Within AM05, eitelite Na₂Mg(CO₃)₂ is found to have a C33 of 85.9 GPa, a C44 of 19.3 GPa and a C66 of 60.9 GPa.
cubic sodium bromate (P2₁3) was studied in SCAN, where its C33 equals 69.6 GPa, its C44 equals 18.9 GPa and its C66 equals 18.9 GPa. Measurements on it find a C44 of 15 GPa (cubic, single crystal, 298 K).
Within PBE+D3, α-NiS (P63/mmc) (remark: D3 may have made this false) is found to have a C33 of 218 GPa, a C44 of 10.9 GPa and a C66 of 23.2 GPa.
Within DFT (r2SCAN), hexagonal osmium (P6₃/mmc) is found to have a C33 of 889 GPa, a C44 of 274 GPa and a C66 of 273 GPa. Experimentally, it has a C33 of 819.9 GPa (single crystal, 300 K), a C44 of 259.2 GPa (single crystal, 300 K) and a C66 of 268 GPa (single crystal).
gillespite I (BaFeSi₄O₁₀) was studied in optB86b-vdW, where its C33 equals 93.0 GPa, its C44 equals 19.2 GPa and its C66 equals 41.0 GPa.
rock-salt BaS (Fm-3m) was studied in LAK, where its C33 equals 99.4 GPa, its C44 equals 20.1 GPa and its C66 equals 20.1 GPa.
tetragonal HgIn₂Te₄ (I4̄2m) was studied in revPBE+D3, where its C33 equals 41.8 GPa, its C44 equals 20.8 GPa and its C66 equals 26.2 GPa. Experimentally, HgIn2Te4 (I-42m) has a C33 of 44.7 GPa (defect stannite, single crystal, 77 K or room temperature, ultrasonic pulse superposition), a C44 of 21.4 GPa (defect stannite, single crystal, 77 K or room temperature, ultrasonic pulse superposition) and a C66 of 24.1 GPa (defect stannite, single crystal, ultrasonic pulse superposition).
cubic GdPdBi (F4̄3m) was studied in RPBE, where its C33 equals 109 GPa, its C44 equals 32.9 GPa and its C66 equals 32.9 GPa.
Within RPBE, hcp Tm (P63/mmc) is found to have a C33 of 84.9 GPa, a C44 of 27.8 GPa and a C66 of 27.8 GPa. Experimentally, it has a C33 of 81.5 GPa (ultrasonic velocities at room temperature) and a C44 of 28.2 GPa (ultrasonic velocities at room temperature).
HgTe (F-43m) was studied in r²SCAN+D4, where its C33 equals 51.9 GPa, its C44 equals 20.4 GPa and its C66 equals 20.4 GPa. Experimentally, it has a C44 of 20.4 GPa (single crystal, 290 K).
rhombohedral manganese bismuth telluride (R3̄m) was studied in optB88-vdW, where its C33 equals 38.4 GPa, its C44 equals 20.2 GPa and its C66 equals 20.6 GPa.
Within B3LYP, CsCl-type TiFe is found to have a C33 of 429 GPa, a C44 of 111 GPa and a C66 of 111 GPa. Experiment gives TiFe (Pm-3m) a C44 of 74.9 GPa (B2 (CsCl type), ultrasonic resonance and velocity).